{"formula": "BaSr2Nb3O9", "sg": "P-3m1", "xc": "AM05", "formation energy from the elements [eV atom⁻¹]": -3.05}
{"formula": "CaBaZr2O6", "sg": "P4mm", "xc": "DFT (r2SCAN)", "calculated smallest direct gap [eV]": 3.875}
{"formula": "CdHg4ZnS6", "sg": "Cm", "xc": "PET-OMat-S (machine-learned potential)", "isotropic shear modulus μ (Hill approximation) [GPa]": 18.83, "Hill-averaged Young's modulus [GPa]": 50.40, "Hill-averaged Poisson ratio": 0.338, "v_L (polycrystal) [km/s]": 3.486, "shear sound speed (polycrystalline) [km/s]": 1.723, "elastic Debye temperature θ_D [K]": 195.4}
{"formula": "B2 MnPd", "sg": "Pm-3m", "xc": "BLYP", "remark": "not the ground state", "magnetic moment per atom [Bohr magnetons per atom]": 2.19}
{"formula": "AlB3As4", "sg": "Pmm2", "xc": "PBE+D3(BJ)", "average volume per atom [A^3/atom]": 19.1}
{"formula": "Ga2TeSe", "sg": "P4/mbm", "measured": "GaTe0.5Se0.5 (alloy, monoclinic, C2/m): band gap = 1.8 eV (nanostructure, photoluminescence)", "xc": "DFT-PBEsol", "calculated E_gap [eV]": 0.27}
{"formula": "NiAl3", "sg": "R-3m", "case": "+1.5% biaxial strain in the (0001) plane", "xc": "DFT-PBE", "remark": "doubtful", "⟨v_F⟩ [10⁵ m/s]": 6.193}
{"formula": "LiCl", "sg": "P63mc", "measured": "LiCl (NaCl structure, Fm-3m): band gap = 9.3 eV", "xc": "DFT-PBEsol", "calculated E_gap [eV]": 5.84}
{"formula": "Ge2SSe", "sg": "R-3m", "case": "at 0.5 GPa", "xc": "DFT-PBEsol", "volume change [%]": -0.687}
{"formula": "SrBi3", "sg": "Pm-3m", "measured": "a = 5.042 Å (L1_2)", "xc": "DFT-PBEsol", "crystallographic density D_x [g/cm3]": 9.556, "mean distance to the closest neighbouring atom [angstrom]": 3.528, "a [angstrom]": 4.989, "mean distance between the strontium site and the 12 closest atoms [angstrom]": 3.528}
{"formula": "AlSe", "case": "2D sheet", "xc": "r²SCAN+SOC", "remark": "doubtful", "electron effective mass [m_0]": 0.50}
{"formula": "SnSiO4", "sg": "Pmmm", "case": "at 10 GPa", "xc": "DFT-PBEsol", "average volume per atom [A^3/atom]": 9.7}
{"formula": "Ba3SrO2Br4", "sg": "Cm", "xc": "DFT-PBE", "formation energy from the elements [eV atom⁻¹]": -2.47}
{"formula": "Al2Cu", "sg": "C2/m", "case": "-1% biaxial strain in the (001) plane", "xc": "DFT-PBEsol", "DOS within ~0.2 eV of E_F [states/eV per atom]": 0.288}
{"formula": "PbZnO2", "sg": "P4/nmm", "xc": "DFT-PBEsol", "remark": "doubtful: the gap is so narrow that the bands may be inverted", "hole eff. mass (directional harmonic avg.) [m_0]": 0.803}
{"formula": "FeZnAsCl", "sg": "Cm", "case": "+1.2% biaxial strain in the (001) plane", "xc": "DFT (LDA)", "magnetic moment per atom [Bohr magnetons per atom]": 0.00}